First-principles data

PBEsol predicts that In₄Al₂P₃Sb₃ [P3m1, trigonal] (constrained to the In₄Al₂As₃Sb₃ lattice) has a nearest-neighbor distance averaged over all atoms of 2.612 angstrom and an average P-site bond length (4 nearest neighbors) of 2.617 angstrom.
revPBE gives CaLiAs [P6̄2m, hexagonal] a directionally averaged hole effective mass (harmonic mean) of 0.283 m₀.
PBE predicts that KRb₃Ni₂O₄ [Amm2, orthorhombic] ((001) in-plane biaxial strain of +2.4%, no out-of-plane cell relaxation) has a nearest-neighbor distance averaged over all atoms of 2.167 angstrom, a shortest O nearest-neighbour distance of 1.699 angstrom and a maximum first-shell bond length around oxygen of 1.704 angstrom.
PET-OMat-S (machine-learned potential) gives Li4GeO4 [P-1] an average volume per atom of 10 Å3/atom. In experiments on Li4GeO4 (Cmcm), the volume is 9.60 Å³/atom (diffraction).
SevenNet-l3i5+D3(BJ) (machine-learned potential) predicts that ordered Hf₀.₅Zr₀.₅S₂ [P3̄m1, trigonal] (+1.5% (0001) biaxial strain) has an average volume per atom of 22 Å3/atom.
CHGNet 0.3.0 (machine-learned potential) gives antiperovskite MgCCo3 [Pm-3m] an average volume per atom of 11 Å3/atom.
PBE0@PBE gives CsRbClI [P4mm, tetragonal] (-1.2% (001) biaxial strain) a computed smallest direct gap of 5.925 eV.
r²SCAN+D3(BJ) gives ZrSnSSe₃ [P3m1, trigonal] (+1.2% (0001) biaxial strain) a unit-cell parameter a of 3.821 angstrom, a cell parameter along the c axis of 12.17 angstrom, a calculated density of 5.169 g/cm3, a nearest-neighbor distance averaged over all atoms of 2.668 angstrom, a shortest Se nearest-neighbour distance of 2.710 angstrom and a maximum first-shell bond length around selenium of 2.713 angstrom.
PBE+SOC gives Cs₂Pb₂Cl₃Br₃ [P4̄m2, tetragonal] (remark: doubtful: it includes the strain energy of another functional's geometry) a heat of formation of -1.6 eV/atom.
PBE predicts that NbTi2Mo3N6 [P3m1] (at 2.5 GPa) has an average volume per atom of 10 Å3/atom.
PBEsol gives stannite Cu₂HgSiTe₄ a heat of formation of -0.1 eV/atom.
PW91 gives CsScOS [Pmm2, orthorhombic] (remark: doubtful: it includes the strain energy of another functional's geometry) a heat of formation of -2.0 eV/atom.